Relaxed structures from a DFT study of interstitial N in MoTe2 (P63/mmc)

They can include metastable forms and reference structures, such as a clean host or a free molecule. Learned potentials proposed many of the starting structures, and made any amorphous part.

A periodic cell (Mo18NTe36, charge -3), relaxed in r2SCAN+rVV10 with forces of up to 0.17 eV/Å left:
55
Lattice="10.6266 0 0 5.3133 9.2029 0 0 0 14.1809" pbc="T T T"
N 15.905 9.162 0.057
Te 1.748 1.017 1.618
Te 8.909 1.009 1.602
Te 5.318 7.256 1.566
Te 5.32 1.044 1.728
Te 3.564 4.095 1.736
Te 7.077 4.095 1.714
Te 10.627 4.089 1.705
Te 8.855 7.156 1.712
Te 12.384 7.153 1.706
Mo 14.188 8.191 3.442
Mo 3.533 2.038 3.536
Mo 10.634 2.014 3.46
Mo 7.09 2.061 3.537
Mo 5.333 5.12 3.543
Mo 8.848 5.095 3.496
Mo 12.389 5.106 3.493
Mo 7.045 8.209 3.45
Mo 10.624 8.188 3.49
Te 1.757 1.014 5.285
Te 5.32 1.026 5.31
Te 8.873 1.013 5.264
Te 3.545 4.099 5.303
Te 7.093 4.096 5.32
Te 10.629 4.08 5.282
Te 5.312 7.186 5.264
Te 8.843 7.167 5.263
Te 12.403 7.164 5.266
Te 3.536 2.039 8.9
Te 7.098 2.036 8.906
Te 10.625 2.017 8.908
Te 5.312 5.125 8.894
Te 8.853 5.106 8.863
Te 12.391 5.102 8.873
Te 7.066 8.186 8.906
Te 10.619 8.176 8.861
Te 14.182 8.188 8.884
Mo 10.612 4.078 10.65
Mo 8.85 7.147 10.644
Mo 12.409 7.166 10.634
Mo 1.757 1.013 10.723
Mo 5.315 1.014 10.678
Mo 8.887 0.99 10.721
Mo 3.548 4.096 10.677
Mo 7.093 4.105 10.679
Mo 5.301 7.191 10.714
Te 12.385 5.116 12.444
Te 10.626 8.161 12.448
Te 3.556 2.05 12.468
Te 7.08 2.045 12.463
Te 5.311 5.113 12.468
Te 8.861 5.114 12.464
Te 10.622 1.986 12.564
Te 7.044 8.19 12.553
Te 14.198 8.191 12.568

A periodic cell (Mo18NTe36, charge -1), relaxed in r2SCAN+rVV10 with forces of up to 0.23 eV/Å left:
55
Lattice="10.6266 0 0 5.3133 9.2029 0 0 0 14.1809" pbc="T T T"
Te 1.783 1.017 1.702
Te 5.311 1.03 1.712
Te 8.844 1.014 1.704
Te 3.544 4.098 1.697
Te 7.087 4.096 1.694
Te 10.627 4.101 1.729
Te 5.313 7.139 1.714
Te 8.865 7.151 1.693
Te 12.389 7.152 1.694
Mo 10.625 2.015 3.492
Mo 3.531 2.058 3.496
Mo 7.083 2.057 3.495
Mo 5.315 5.088 3.509
Mo 8.825 5.127 3.501
Mo 12.423 5.126 3.501
Mo 7.1 8.165 3.483
Mo 10.624 8.168 3.5
Mo 14.15 8.162 3.486
Te 10.628 4.112 5.233
Te 1.79 0.994 5.273
Te 5.313 1.03 5.287
Te 8.837 0.996 5.268
Te 3.543 4.091 5.314
Te 7.089 4.085 5.318
Te 5.316 7.157 5.283
Te 8.853 7.166 5.305
Te 12.399 7.165 5.307
Te 10.639 2.46 7.9
Te 5.312 5.104 8.844
Te 3.418 1.994 8.931
Te 7.188 2.011 8.93
Te 8.904 5.212 8.936
Te 12.357 5.212 8.939
Te 7.027 8.244 8.891
Te 14.23 8.229 8.89
Te 10.63 8.256 8.852
N 10.615 1.735 9.853
Mo 10.639 3.667 10.483
Mo 3.549 4.084 10.633
Mo 7.084 4.099 10.633
Mo 5.311 1.025 10.685
Mo 5.327 7.125 10.698
Mo 8.86 7.339 10.681
Mo 12.397 7.333 10.682
Mo 1.624 0.968 10.805
Mo 8.979 0.966 10.797
Te 8.988 5.092 12.284
Te 12.276 5.084 12.288
Te 3.511 2.052 12.458
Te 7.096 2.06 12.454
Te 5.316 5.057 12.456
Te 7.081 8.124 12.546
Te 14.183 8.114 12.542
Te 10.631 8.247 12.506
Te 10.615 2.02 12.706

A periodic cell (Mo18NTe36, charge +1), relaxed in r2SCAN+rVV10 with forces of up to 0.19 eV/Å left:
55
Lattice="10.6266 0 0 5.3133 9.2029 0 0 0 14.1809" pbc="T T T"
Te 5.314 1.004 1.736
Te 1.817 1.055 1.709
Te 8.82 1.069 1.745
Te 3.524 4.1 1.733
Te 7.102 4.101 1.704
Te 10.637 4.123 1.708
Te 5.328 7.091 1.748
Te 8.883 7.153 1.704
Te 12.402 7.16 1.675
Mo 3.547 2.047 3.525
Mo 7.045 2.078 3.523
Mo 10.643 2.102 3.53
Mo 5.321 5.046 3.529
Mo 8.861 5.118 3.525
Mo 12.384 5.16 3.529
Mo 10.659 8.141 3.526
Mo 14.101 8.141 3.534
Mo 7.137 8.167 3.524
N 15.912 9.186 3.531
Te 5.315 1.005 5.314
Te 1.821 1.06 5.347
Te 8.811 1.077 5.316
Te 3.524 4.095 5.321
Te 7.107 4.097 5.347
Te 10.634 4.126 5.346
Te 5.335 7.083 5.313
Te 8.881 7.152 5.344
Te 12.395 7.158 5.387
Te 3.536 2.042 8.825
Te 7.083 2.043 8.828
Te 10.623 2.043 8.826
Te 5.311 5.116 8.823
Te 8.854 5.114 8.827
Te 12.396 5.114 8.826
Te 7.08 8.18 8.826
Te 10.626 8.182 8.829
Te 14.171 8.181 8.822
Mo 1.775 1.026 10.618
Mo 5.315 1.028 10.619
Mo 8.86 1.025 10.616
Mo 3.546 4.091 10.618
Mo 7.09 4.095 10.619
Mo 10.631 4.093 10.618
Mo 5.316 7.162 10.618
Mo 8.858 7.163 10.62
Mo 12.408 7.166 10.618
Te 3.536 2.039 12.413
Te 7.087 2.04 12.414
Te 10.624 2.04 12.411
Te 5.311 5.113 12.409
Te 8.855 5.11 12.412
Te 12.399 5.112 12.409
Te 7.079 8.178 12.411
Te 10.627 8.178 12.412
Te 14.172 8.181 12.413

A periodic cell (Mo18NTe36, charge +1, atomic moments summing to 1.5 μB), relaxed in r2SCAN+rVV10 with forces of up to 0.31 eV/Å left:
55
Lattice="10.6266 0 0 5.3133 9.2029 0 0 0 14.1809" pbc="T T T"
Te 1.773 1.019 1.726
Te 5.318 1.02 1.729
Te 8.859 1.014 1.731
Te 3.544 4.088 1.726
Te 7.089 4.083 1.729
Te 10.626 4.082 1.731
Te 5.318 7.15 1.729
Te 12.398 7.15 1.729
Te 8.859 7.157 1.731
Mo 3.539 2.037 3.521
Mo 7.083 2.034 3.523
Mo 10.625 2.031 3.523
Mo 5.312 5.1 3.522
Mo 8.851 5.104 3.522
Mo 12.393 5.101 3.522
Mo 7.081 8.173 3.522
Mo 10.626 8.171 3.523
Mo 14.166 8.164 3.522
Te 1.775 1.019 5.317
Te 5.318 1.019 5.316
Te 8.86 1.012 5.314
Te 3.544 4.086 5.315
Te 7.089 4.084 5.316
Te 10.627 4.082 5.314
Te 5.318 7.149 5.315
Te 12.4 7.149 5.317
Te 8.858 7.156 5.315
Te 8.856 5.23 8.712
Te 7.055 2.002 8.77
Te 10.672 1.986 8.78
Te 3.543 2.057 8.813
Te 5.317 5.094 8.831
Te 12.36 5.085 8.797
Te 14.159 8.115 8.753
Te 7.064 8.173 8.824
Te 10.65 8.188 8.833
Mo 8.86 0.88 10.615
Mo 1.794 1.021 10.616
Mo 5.333 1.054 10.614
N 8.86 2.905 10.612
Mo 3.507 4.093 10.615
Mo 7.19 4.118 10.612
Mo 10.557 4.104 10.611
Mo 12.43 7.129 10.613
Mo 5.272 7.164 10.614
Mo 8.862 7.168 10.613
Te 10.668 1.981 12.449
Te 3.545 2.057 12.416
Te 5.32 5.094 12.395
Te 12.359 5.085 12.427
Te 7.065 8.171 12.405
Te 10.649 8.186 12.394
Te 7.06 1.999 12.458
Te 8.858 5.223 12.51
Te 14.158 8.113 12.475

A periodic cell (Mo18NTe36, charge -2, atomic moments summing to 0.9 μB), relaxed in r2SCAN+rVV10 with forces of up to 0.18 eV/Å left:
55
Lattice="10.6266 0 0 5.3133 9.2029 0 0 0 14.1809" pbc="T T T"
N 15.627 9.011 0.361
Te 8.974 0.946 1.594
Te 5.304 7.316 1.597
Te 1.8 1.048 1.712
Te 7.083 4.091 1.718
Te 10.613 4.082 1.737
Te 8.842 7.16 1.734
Te 12.389 7.156 1.717
Te 5.348 1.052 1.774
Te 3.577 4.11 1.769
Mo 10.639 2.009 3.507
Mo 8.818 5.099 3.521
Mo 12.383 5.118 3.512
Mo 7.067 8.22 3.506
Mo 10.624 8.165 3.513
Mo 14.148 8.177 3.503
Mo 3.542 2.052 3.555
Mo 7.112 2.097 3.575
Mo 5.363 5.097 3.577
Te 1.771 1.03 5.329
Te 5.333 1.022 5.319
Te 8.873 1.014 5.304
Te 3.543 4.113 5.324
Te 10.62 4.087 5.298
Te 12.38 7.15 5.314
Te 5.313 7.181 5.292
Te 8.846 7.166 5.299
Te 7.093 4.096 5.371
Te 8.862 5.115 8.84
Te 12.399 5.094 8.826
Te 10.615 8.183 8.825
Te 14.177 8.181 8.835
Te 3.548 2.041 8.852
Te 7.103 2.041 8.861
Te 10.625 2.027 8.86
Te 5.322 5.125 8.859
Te 7.071 8.183 8.863
Mo 5.326 1.021 10.639
Mo 3.553 4.096 10.638
Mo 7.102 4.101 10.648
Mo 10.632 4.088 10.63
Mo 8.86 7.161 10.63
Mo 12.398 7.155 10.589
Mo 1.778 1.026 10.661
Mo 8.872 0.996 10.664
Mo 5.299 7.181 10.663
Te 3.559 2.049 12.438
Te 7.09 2.042 12.437
Te 5.316 5.115 12.439
Te 8.871 5.12 12.438
Te 12.4 5.122 12.419
Te 10.639 8.169 12.421
Te 10.63 2.04 12.459
Te 7.083 8.18 12.459
Te 14.147 8.161 12.473

A periodic cell (Mo18NTe36, atomic moments summing to 0.6 μB), relaxed in r2SCAN+rVV10 with forces of up to 0.18 eV/Å left:
55
Lattice="10.6266 0 0 5.3133 9.2029 0 0 0 14.1809" pbc="T T T"
Te 5.315 1.006 1.744
Te 1.836 1.064 1.692
Te 8.794 1.073 1.699
Te 3.529 4.1 1.742
Te 7.103 4.102 1.728
Te 10.635 4.111 1.717
Te 5.325 7.076 1.702
Te 8.873 7.158 1.714
Te 12.407 7.163 1.688
Mo 3.544 2.046 3.529
Mo 7.061 2.062 3.528
Mo 10.634 2.076 3.53
Mo 5.316 5.076 3.53
Mo 8.873 5.125 3.529
Mo 12.382 5.153 3.53
Mo 10.651 8.141 3.529
Mo 7.114 8.17 3.528
Mo 14.132 8.158 3.529
N 15.923 9.191 3.529
Te 5.316 1.006 5.314
Te 3.529 4.101 5.318
Te 7.103 4.099 5.329
Te 10.635 4.111 5.342
Te 8.873 7.157 5.344
Te 1.837 1.062 5.367
Te 8.795 1.073 5.356
Te 5.324 7.076 5.359
Te 12.408 7.164 5.371
Te 3.544 2.045 8.822
Te 7.08 2.044 8.821
Te 10.625 2.045 8.823
Te 5.312 5.112 8.819
Te 8.853 5.111 8.822
Te 12.394 5.113 8.821
Te 7.082 8.18 8.823
Te 10.626 8.179 8.824
Te 14.17 8.181 8.823
Mo 1.776 1.028 10.617
Mo 5.318 1.026 10.619
Mo 8.858 1.028 10.617
Mo 3.547 4.095 10.615
Mo 7.086 4.093 10.617
Mo 10.629 4.094 10.618
Mo 5.317 7.16 10.617
Mo 8.858 7.161 10.616
Mo 12.403 7.162 10.617
Te 3.543 2.046 12.412
Te 7.082 2.044 12.415
Te 10.625 2.043 12.411
Te 5.311 5.109 12.413
Te 8.852 5.111 12.412
Te 12.397 5.112 12.409
Te 7.082 8.179 12.41
Te 10.625 8.176 12.413
Te 14.17 8.18 12.41

A periodic cell (Mo18NTe36, charge +3), relaxed in r2SCAN+rVV10 with forces of up to 0.14 eV/Å left:
55
Lattice="10.6266 0 0 5.3133 9.2029 0 0 0 14.1809" pbc="T T T"
Te 1.893 1.085 1.55
Te 12.325 7.121 1.616
Te 5.346 1.03 1.725
Te 8.846 1.018 1.72
Te 3.56 4.113 1.721
Te 7.117 4.102 1.686
Te 5.295 7.116 1.718
Te 8.83 7.201 1.749
Te 10.657 4.063 1.762
Mo 10.822 1.902 3.52
Mo 3.535 2.039 3.517
Mo 7.114 2.058 3.517
Mo 5.343 5.097 3.521
Mo 8.832 5.111 3.517
Mo 12.432 5.162 3.522
Mo 13.96 8.072 3.522
Mo 10.668 8.183 3.517
Mo 7.046 8.413 3.51
N 15.683 9.088 3.504
Te 5.347 1.03 5.312
Te 8.839 1.023 5.323
Te 3.562 4.109 5.319
Te 10.651 4.061 5.277
Te 5.293 7.137 5.301
Te 8.822 7.206 5.279
Te 7.122 4.098 5.351
Te 12.322 7.123 5.426
Te 1.884 1.085 5.477
Te 3.547 2.048 8.843
Te 7.093 2.043 8.841
Te 10.627 2.042 8.838
Te 5.319 5.127 8.835
Te 8.857 5.119 8.836
Te 12.398 5.113 8.835
Te 7.081 8.182 8.839
Te 10.624 8.184 8.842
Te 14.17 8.178 8.832
Mo 1.784 1.029 10.63
Mo 5.327 1.027 10.633
Mo 8.864 1.02 10.625
Mo 3.551 4.101 10.627
Mo 7.099 4.098 10.632
Mo 10.635 4.093 10.626
Mo 5.315 7.169 10.632
Mo 8.857 7.166 10.636
Mo 12.408 7.166 10.63
Te 3.547 2.045 12.414
Te 7.103 2.035 12.425
Te 10.628 2.041 12.418
Te 5.316 5.122 12.417
Te 8.864 5.11 12.424
Te 12.4 5.11 12.417
Te 7.078 8.18 12.422
Te 10.627 8.179 12.423
Te 14.169 8.179 12.425

A periodic cell (Mo18NTe36, charge +2, atomic moments summing to 0.8 μB), relaxed in r2SCAN+rVV10 with forces of up to 0.23 eV/Å left:
55
Lattice="10.6266 0 0 5.3133 9.2029 0 0 0 14.1809" pbc="T T T"
Te 1.879 1.085 1.605
Te 12.361 7.137 1.622
Te 5.333 1.01 1.735
Te 8.824 1.048 1.721
Te 3.54 4.114 1.731
Te 7.104 4.102 1.69
Te 10.644 4.082 1.746
Te 5.317 7.117 1.738
Te 8.847 7.186 1.745
Mo 3.537 2.041 3.522
Mo 10.747 1.97 3.518
Mo 7.084 2.071 3.52
Mo 5.336 5.079 3.526
Mo 8.832 5.107 3.522
Mo 12.405 5.182 3.523
Mo 10.684 8.147 3.521
Mo 14.012 8.092 3.523
Mo 7.078 8.319 3.526
N 15.757 9.107 3.521
Te 5.336 1.009 5.308
Te 8.83 1.047 5.316
Te 3.538 4.11 5.314
Te 10.645 4.079 5.295
Te 5.316 7.111 5.316
Te 8.85 7.184 5.303
Te 1.878 1.088 5.441
Te 7.108 4.096 5.356
Te 12.36 7.137 5.422
Te 3.543 2.046 8.835
Te 7.089 2.044 8.835
Te 10.624 2.043 8.832
Te 5.315 5.123 8.829
Te 8.857 5.118 8.83
Te 12.397 5.113 8.832
Te 7.081 8.182 8.832
Te 10.627 8.182 8.835
Te 14.171 8.18 8.829
Mo 1.78 1.03 10.623
Mo 5.322 1.027 10.626
Mo 8.862 1.024 10.622
Mo 3.549 4.097 10.623
Mo 7.096 4.098 10.624
Mo 10.632 4.093 10.621
Mo 5.317 7.165 10.626
Mo 8.859 7.165 10.627
Mo 12.408 7.165 10.625
Te 3.544 2.043 12.412
Te 7.095 2.04 12.419
Te 10.626 2.041 12.414
Te 5.315 5.118 12.413
Te 8.86 5.112 12.418
Te 12.399 5.11 12.412
Te 7.08 8.18 12.415
Te 10.627 8.178 12.418
Te 14.172 8.181 12.419

A periodic cell (Mo18NTe36, charge +2, atomic moments summing to 0.9 μB), relaxed in r2SCAN+rVV10 with forces of up to 0.18 eV/Å left:
55
Lattice="10.6266 0 0 5.3133 9.2029 0 0 0 14.1809" pbc="T T T"
Te 1.801 1.029 1.721
Te 8.898 0.978 1.749
Te 7.122 3.951 1.74
Te 10.675 4.035 1.741
Te 3.59 4.056 1.725
Te 8.89 7.123 1.74
Te 5.292 7.165 1.744
Te 5.31 0.965 1.772
Te 12.409 7.09 1.774
N 7.179 6.166 3.55
Mo 7.109 1.932 3.559
Mo 3.545 2.035 3.561
Mo 10.671 2.006 3.561
Mo 8.912 5.015 3.572
Mo 12.448 5.03 3.56
Mo 5.338 5.056 3.554
Mo 10.61 8.104 3.564
Mo 14.161 8.147 3.559
Mo 7.094 8.232 3.562
Te 5.31 0.968 5.35
Te 12.412 7.089 5.346
Te 1.8 1.027 5.401
Te 8.901 0.972 5.371
Te 7.118 3.945 5.373
Te 10.686 4.036 5.391
Te 3.597 4.058 5.391
Te 8.886 7.13 5.396
Te 5.291 7.154 5.376
Te 3.553 2.045 8.864
Te 7.091 2.045 8.864
Te 10.634 2.046 8.864
Te 5.327 5.114 8.863
Te 8.862 5.109 8.866
Te 12.409 5.112 8.865
Te 7.09 8.181 8.866
Te 10.626 8.173 8.86
Te 14.175 8.175 8.866
Mo 1.786 1.031 10.655
Mo 5.325 1.018 10.657
Mo 8.872 1.024 10.657
Mo 3.562 4.096 10.657
Mo 7.097 4.091 10.659
Mo 10.643 4.093 10.658
Mo 5.325 7.162 10.653
Mo 8.871 7.161 10.655
Mo 12.406 7.16 10.657
Te 3.555 2.043 12.448
Te 7.091 2.04 12.446
Te 8.863 5.109 12.448
Te 7.092 8.178 12.445
Te 10.636 2.041 12.451
Te 5.326 5.115 12.451
Te 12.408 5.109 12.451
Te 10.627 8.169 12.453
Te 14.179 8.172 12.451

A periodic cell (Mo18NTe36, atomic moments summing to 0.9 μB), relaxed in r2SCAN+rVV10 with forces of up to 0.26 eV/Å left:
55
Lattice="10.6266 0 0 5.3133 9.2029 0 0 0 14.1809" pbc="T T T"
Te 1.78 1.017 1.704
Te 5.31 1.024 1.717
Te 8.845 1.015 1.704
Te 3.546 4.096 1.699
Te 7.086 4.093 1.697
Te 10.627 4.102 1.736
Te 5.313 7.141 1.717
Te 8.861 7.152 1.697
Te 12.393 7.152 1.697
Mo 10.624 2.015 3.495
Mo 3.53 2.055 3.498
Mo 7.084 2.055 3.496
Mo 5.315 5.088 3.51
Mo 8.819 5.127 3.504
Mo 12.428 5.126 3.502
Mo 7.098 8.168 3.488
Mo 10.624 8.162 3.503
Mo 14.15 8.165 3.49
Te 10.629 4.113 5.228
Te 1.787 0.996 5.276
Te 5.312 1.026 5.286
Te 8.838 0.998 5.271
Te 3.547 4.088 5.315
Te 7.085 4.083 5.318
Te 5.316 7.156 5.285
Te 8.851 7.166 5.307
Te 12.402 7.164 5.308
Te 10.632 2.516 7.918
Te 5.313 5.114 8.845
Te 10.63 8.227 8.844
Te 3.434 1.997 8.911
Te 7.165 2.003 8.925
Te 8.869 5.193 8.916
Te 12.399 5.189 8.915
Te 14.229 8.242 8.888
Te 7.026 8.254 8.877
N 10.628 1.766 9.867
Mo 10.642 3.717 10.501
Mo 3.557 4.075 10.636
Mo 7.078 4.09 10.634
Mo 5.295 1.006 10.683
Mo 5.328 7.144 10.691
Mo 8.843 7.298 10.674
Mo 12.399 7.286 10.676
Mo 1.652 0.988 10.793
Mo 8.973 0.991 10.785
Te 8.957 5.084 12.307
Te 12.309 5.074 12.314
Te 3.523 2.048 12.472
Te 7.084 2.049 12.454
Te 5.319 5.072 12.456
Te 7.078 8.138 12.542
Te 14.179 8.132 12.525
Te 10.629 8.21 12.496
Te 10.622 2.028 12.704

A periodic cell (Mo38NTe76, charge -1), relaxed in r2SCAN+rVV10:
115
Lattice="-12.3977 -9.2029 0 -14.1688 6.1353 0 -7.0844 0 -14.1809" pbc="T T T"
Te -17.705 -8.192 -12.457
Te -8.868 1.015 -12.454
Te -21.253 4.073 -12.459
Te -26.565 -5.104 -12.411
Te -23.044 -5.106 -12.447
Te -19.486 -5.109 -12.432
Te -15.932 -5.11 -12.444
Te -28.333 -2.054 -12.438
Te -24.798 -2.052 -12.427
Te -14.172 -2.05 -12.418
Te -10.642 -2.061 -12.443
Te -21.261 -2.036 -12.435
Te -17.71 -2.038 -12.431
Te -26.572 1.021 -12.425
Te -23.034 1.02 -12.434
Te -19.479 1.018 -12.431
Te -15.943 1.017 -12.422
Te -12.404 1.015 -12.427
Te -17.69 4.08 -12.447
Mo -19.483 -7.185 -10.659
Mo -15.936 -7.158 -10.654
Mo -8.864 -1.045 -10.668
Mo -19.474 5.089 -10.669
Mo -28.344 -4.091 -10.627
Mo -24.791 -4.092 -10.619
Mo -21.285 -4.083 -10.65
Mo -17.688 -4.084 -10.646
Mo -14.175 -4.098 -10.624
Mo -26.569 -1.028 -10.632
Mo -23.031 -1.019 -10.632
Mo -19.484 -1.026 -10.632
Mo -15.943 -1.022 -10.624
Mo -12.395 -1.03 -10.63
Mo -24.799 2.042 -10.632
Mo -21.257 2.04 -10.644
Mo -17.71 2.045 -10.633
Mo -14.172 2.043 -10.629
Mo -10.632 2.051 -10.65
Te -17.694 -8.218 -8.884
Te -19.486 -5.102 -8.914
Te -8.873 0.987 -8.881
Te -21.254 4.089 -8.858
Te -23.022 -5.122 -8.827
Te -15.946 -5.128 -8.829
Te -12.398 -5.118 -8.832
Te -28.346 -2.041 -8.838
Te -24.799 -2.042 -8.829
Te -21.262 -2.043 -8.839
Te -17.712 -2.046 -8.834
Te -14.168 -2.048 -8.83
Te -10.62 -2.048 -8.838
Te -23.023 1.027 -8.835
Te -19.487 1.027 -8.839
Te -15.941 1.026 -8.828
Te -12.392 1.023 -8.837
Te -17.721 4.087 -8.837
Te -14.173 4.09 -8.828
Te -19.481 -6.747 -6.247
Te -16.075 -7.178 -5.26
Te -12.429 -7.123 -5.292
Te -24.77 -4.051 -5.328
Te -14.203 -4.059 -5.333
Te -10.643 -4.04 -5.304
Te -15.921 -0.952 -5.338
Te -12.387 -0.986 -5.284
Te -8.823 -0.951 -5.251
Te -5.349 -0.957 -5.253
Te -23.045 -0.949 -5.334
Te -19.487 -0.914 -5.327
Te -10.494 2.032 -5.259
Te -21.267 2.112 -5.268
Te -17.697 2.1 -5.286
Te -14.119 2.096 -5.31
Te -15.947 5.151 -5.3
Te -21.203 -3.97 -5.236
Te -17.763 -3.967 -5.236
N -7.09 1.763 -4.29
Mo -19.484 -5.498 -3.674
Mo -14.201 -8.154 -3.499
Mo -23.019 -5.091 -3.537
Mo -15.947 -5.095 -3.539
Mo -12.429 -5.057 -3.518
Mo -8.899 -5.077 -3.499
Mo -24.778 -2.005 -3.52
Mo -14.196 -2.018 -3.518
Mo -10.623 -2.016 -3.487
Mo -21.259 -1.834 -3.503
Mo -17.711 -1.831 -3.506
Mo -19.479 1.078 -3.492
Mo -15.887 1.064 -3.513
Mo -12.367 1.065 -3.497
Mo -17.706 4.136 -3.487
Mo -14.143 4.143 -3.518
Mo -7.088 -2.002 -3.445
Mo -8.751 1.009 -3.362
Mo -5.426 1.004 -3.365
Te -21.131 -4.071 -1.879
Te -17.832 -4.069 -1.882
Te -15.957 -7.116 -1.694
Te -12.408 -7.122 -1.74
Te -14.218 -4.061 -1.719
Te -10.664 -4.067 -1.701
Te -7.103 -4.075 -1.696
Te -24.755 -4.05 -1.723
Te -23.055 -0.972 -1.682
Te -15.915 -0.963 -1.69
Te -12.416 -0.992 -1.725
Te -19.482 -0.93 -1.675
Te -17.676 2.074 -1.718
Te -14.139 2.102 -1.717
Te -10.612 2.094 -1.688
Te -15.915 5.148 -1.709
Te -8.883 -1.046 -1.627
Te -5.287 -1.047 -1.629
Te -7.085 2.043 -1.449

A periodic cell (Mo38NTe76, charge +1), relaxed in r2SCAN+rVV10 with forces of up to 0.20 eV/Å left:
115
Lattice="-12.3977 -9.2029 0 -14.1688 6.1353 0 -7.0844 0 -14.1809" pbc="T T T"
Te -19.479 -5.096 -12.476
Te -10.648 -2.055 -12.478
Te -17.695 4.083 -12.472
Te -17.641 -8.141 -12.437
Te -26.564 -5.113 -12.429
Te -23.023 -5.098 -12.437
Te -15.934 -5.094 -12.438
Te -28.317 -2.054 -12.436
Te -17.708 -2.05 -12.434
Te -24.795 -2.047 -12.443
Te -21.254 -2.048 -12.426
Te -14.167 -2.037 -12.432
Te -26.565 1.025 -12.429
Te -23.042 1.009 -12.438
Te -19.47 1.009 -12.44
Te -15.951 1.025 -12.432
Te -12.418 1.014 -12.44
Te -8.916 1.054 -12.433
Te -21.254 4.017 -12.426
Mo -19.479 -7.093 -10.636
Mo -15.889 -7.129 -10.634
Mo -28.35 -4.105 -10.636
Mo -24.789 -4.081 -10.636
Mo -21.229 -4.105 -10.637
Mo -17.728 -4.102 -10.636
Mo -14.166 -4.08 -10.636
Mo -8.923 -1.06 -10.637
Mo -26.554 -1.027 -10.636
Mo -23.036 -1.029 -10.636
Mo -19.473 -1.026 -10.637
Mo -15.942 -1.022 -10.637
Mo -12.378 -1.035 -10.637
N -7.101 -0.012 -10.637
Mo -21.254 1.982 -10.637
Mo -14.175 2.04 -10.637
Mo -24.797 2.071 -10.636
Mo -17.716 2.067 -10.636
Mo -10.674 2.07 -10.638
Mo -19.423 5.085 -10.635
Te -17.641 -8.141 -8.834
Te -23.022 -5.099 -8.837
Te -19.479 -5.096 -8.797
Te -15.933 -5.091 -8.834
Te -12.396 -5.111 -8.844
Te -28.315 -2.054 -8.835
Te -17.708 -2.05 -8.84
Te -10.648 -2.056 -8.796
Te -24.796 -2.047 -8.83
Te -21.253 -2.048 -8.846
Te -14.168 -2.036 -8.841
Te -23.042 1.01 -8.836
Te -19.47 1.009 -8.833
Te -15.948 1.025 -8.841
Te -12.415 1.015 -8.835
Te -8.918 1.054 -8.842
Te -21.256 4.017 -8.846
Te -17.694 4.083 -8.8
Te -14.165 4.089 -8.845
Te -19.483 -7.16 -5.343
Te -15.943 -7.159 -5.344
Te -12.396 -7.157 -5.342
Te -24.794 -4.09 -5.339
Te -21.255 -4.088 -5.34
Te -17.71 -4.087 -5.342
Te -14.167 -4.089 -5.341
Te -10.628 -4.092 -5.341
Te -23.023 -1.024 -5.34
Te -19.482 -1.024 -5.34
Te -15.94 -1.021 -5.34
Te -12.399 -1.02 -5.34
Te -8.851 -1.021 -5.344
Te -5.315 -1.023 -5.342
Te -21.255 2.047 -5.342
Te -17.71 2.042 -5.341
Te -14.168 2.046 -5.339
Te -10.626 2.046 -5.338
Te -15.937 5.111 -5.343
Mo -14.17 -8.181 -3.55
Mo -23.025 -5.112 -3.541
Mo -19.482 -5.114 -3.549
Mo -15.941 -5.113 -3.547
Mo -12.399 -5.114 -3.542
Mo -8.856 -5.113 -3.545
Mo -24.796 -2.045 -3.544
Mo -21.254 -2.046 -3.542
Mo -17.711 -2.044 -3.544
Mo -14.17 -2.044 -3.545
Mo -10.625 -2.044 -3.549
Mo -7.086 -2.046 -3.546
Mo -19.484 1.023 -3.546
Mo -15.94 1.023 -3.542
Mo -12.398 1.023 -3.542
Mo -8.856 1.022 -3.546
Mo -5.314 1.022 -3.547
Mo -17.711 4.09 -3.547
Mo -14.169 4.091 -3.544
Te -15.938 -7.16 -1.752
Te -5.314 -1.022 -1.752
Te -15.938 5.114 -1.751
Te -12.401 -7.161 -1.749
Te -24.796 -4.088 -1.747
Te -21.247 -4.091 -1.748
Te -17.709 -4.091 -1.75
Te -14.171 -4.088 -1.749
Te -10.625 -4.087 -1.749
Te -7.084 -4.09 -1.748
Te -23.026 -1.022 -1.749
Te -19.481 -1.021 -1.748
Te -15.939 -1.022 -1.747
Te -12.395 -1.025 -1.749
Te -8.855 -1.023 -1.749
Te -17.712 2.046 -1.749
Te -14.168 2.049 -1.747
Te -10.624 2.043 -1.747
Te -7.084 2.045 -1.75
